Simulation summary

| formula | symmetry | functional | V/N [Å³/atom] | measured |
|---|---|---|---|---|
| w-BN | P63mc | rev-vdW-DF2 | 5.9 | BN (F-43m): volume 5.91 Å³/atom (diffraction) |